DFT results

compound	symmetry	case	method	remark	result	observed
Co1 Ga1 Ru1 V1	F-43m	-	MS-B86bl	-	net magnetic moment μ 0.25 μ_B/atom	Co1 Ga1 Ru1 V1 (alloy, Pm-3m): saturation moment per atom 0.21 μB (5 K, VSM magnetisation isotherm up to 40 kOe)
Mn3 O6 W1	R-3	Mo-on-W substitution (site 1 of 2), 1 in 4	HSE06	not the ground state	computed largest eigenvalue gap in the neighborhood of the Fermi level 1.778 eV; computed energy gap between occupied and unoccupied states 1.778 eV; net spin magnetic moment per cell 60 μ_B; highest spin magnetic moment among all atomic sites 4.555 μ_B	-
ZrAgAl	I4mm	-	PBEsol	without LO-TO splitting	highest-frequency Γ mode without LO–TO splitting 280 cm^-1	-
O16 Pt4 S3 Se1	Imm2	-	r2SCAN	-	V/N 11.7 Å³ per atom	-
Al2 N3 Sc1	Cm	Y-on-Sc substitution (site 2 of 2), 1 in 6	r2SCAN	-	computed largest eigenvalue gap in the neighborhood of the Fermi level 3.766 eV; computed energy gap between occupied and unoccupied states 3.766 eV	-
ordered Ba0.5Sr0.5AgTeF	P4mm	Y-on-Sr substitution, 1 in 4	PET-OMat-S (machine-learned potential)	-	ΔE_sub 0.78 eV	-
Al2 Ru1	I4/mmm	Pb-on-Ru substitution, 1 in 16	PET-OMAD-S (machine-learned potential)	-	ΔE_sub 5.52 eV	-
Cu2 Ti1	Cmcm	(1 0 0) face, 11.8 Å film	PBEsol	-	D(E) averaged from about 0.4 eV below to about 0.4 eV above EF 0.944 states/eV per atom	-
Sc2GaAlN4	C2/m	-	PBEsol	-	aggregate shear-wave velocity VS 5.150 km/s; ΘD (elastic) 790.4 K	-
Cr3 V4	Cm	(0 1 0) face, 4.3 Å film	MS-PBEl	doubtful: it includes the strain energy of another functional's geometry	E_surf 3.25 J/m2	-
Ir1 Te3 Y4	Cmmm	Lu-on-Y substitution (next to 2 Ir and 4 Te), 1 in 16	optB88-vdW	-	D(E) averaged from about 0.4 eV below to about 0.4 eV above EF 0.629 states/eV per atom	-
Cu1 O2 Sr1	Cmcm	Re-on-Cu substitution, 1 in 8	r2SCAN+D3(BJ)	doubtful: it includes the strain energy of another functional's geometry	ΔE_sub 0.38 eV	-
Lu1 O4 Y1	Cm	(0 1 0) face, 3.6 Å film	HSE06	-	E_surf 1.25 J/m2	-
Al2 Mo5 Ru1	P-4m2	neutral C interstitial defect, 32-atom cell, from the pure elements	HSE06	doubtful: it includes the strain energy of another functional's geometry	energy of formation 2.69 eV	-
Ba2SrLu4O9	R32	-	DD-r2SCANH	-	computed Eg 5.59 eV	-
α-PbO	P4/nmm	-	r2SCAN+rVV10	-	unit cell dimension a 3.979 Å; c 5.011 Å	a = 3.976, c = 5.023 Å (tetragonal)
ordered Cs0.2Rb0.8F	C2/m	-	PBEsol	-	V/N 22.9 Å³ per atom	-
As1 In2 P1 S6	Imm2	-	SevenNet-l3i5 (machine-learned potential)	-	highest Gamma-point phonon wavenumber of the calculated cell 578.4 cm^-1; ΔH_mix relative to InPS3 (Immm) and InAsS3 (Immm) 2.463 meV per atom	-
La4 Mn1 O1 S6	P63mc	neutral S vacancy (3-fold site), 24-atom cell	LDA+U	not the ground state	net spin magnetic moment per cell 9.995 μ_B; highest spin magnetic moment among all atomic sites 4.469 μ_B	-
Ag1 Pd1 Zr1	I4mm	-	LDA	-	D(E) averaged from about 0.2 eV below to about 0.2 eV above EF 0.495 states/eV per atom; average Fermi velocity 4.370 10⁵ m/s	-
Ge2 Zn2 Zr1	Cmcm	(0 0 1) face, 7.6 Å film	r2SCAN	-	computed Eg 0.00 eV	-
beta-InSe	-	Cd-on-In substitution, 1 in 16	HSE06+D3(BJ)	doubtful: it includes the strain energy of another functional's geometry	ΔE_sub 1.09 eV	-
V2CSi	P63/mmc	-	PBEsol	-	D(E) averaged from about 0.4 eV below to about 0.4 eV above EF 0.605 states/eV per atom	-
In3S4	Fd-3m	-	PET-MAD-S 1.6 (machine-learned potential)	-	isotropic shear modulus μ (Hill approximation) 16.82 GPa; polycrystalline Young's modulus (Hill) 46.24 GPa; C11 77.45 GPa; C12 53.43 GPa; C44 21.08 GPa; Poisson's ratio (Voigt–Reuss–Hill average) 0.375	-
C3 N6 Sc2	R-3c	Ga-on-C substitution, 1 in 12	PBEsol	-	ΔE_sub 3.52 eV	-
Ni6 Pt1 Zn2	C2/m	-	HISS	-	computed Eg 0.00 eV	-
ordered Hf0.5Zr0.5N	P-6m2	neutral Zr vacancy, 48-atom cell	r2SCAN	-	D(E) averaged from about 0.4 eV below to about 0.4 eV above EF 0.246 states/eV per atom	-
KGaSb4	Pnma	-	HSE06	-	computed largest eigenvalue gap in the neighborhood of the Fermi level 0.749 eV; computed energy gap between occupied and unoccupied states 0.749 eV	-
Au1 Ni2 Sn4	R-3m	In-on-Au substitution, 1 in 4	r2SCAN+rVV10+SOC	-	D(E) averaged from about 0.4 eV below to about 0.4 eV above EF 0.372 states/eV per atom	-
Cu3 Se2 Tl1	C2/m	(1 0 0) face, 13.8 Å film	HISS+SOC	-	electron affinity χ 3.55 eV	-
cubic AlP	-	Ir-on-Al substitution, 1 in 27	optB88-vdW	doubtful	net spin magnetic moment per cell 0.247 μ_B; highest spin magnetic moment among all atomic sites 0.084 μ_B	-
ordered W0.5Mo0.5Rh	Pmm2	neutral antisite W on the Rh sublattice (site 2 of 2), 32-atom cell, from the pure elements	PBEsol	-	energy of formation 1.66 eV	-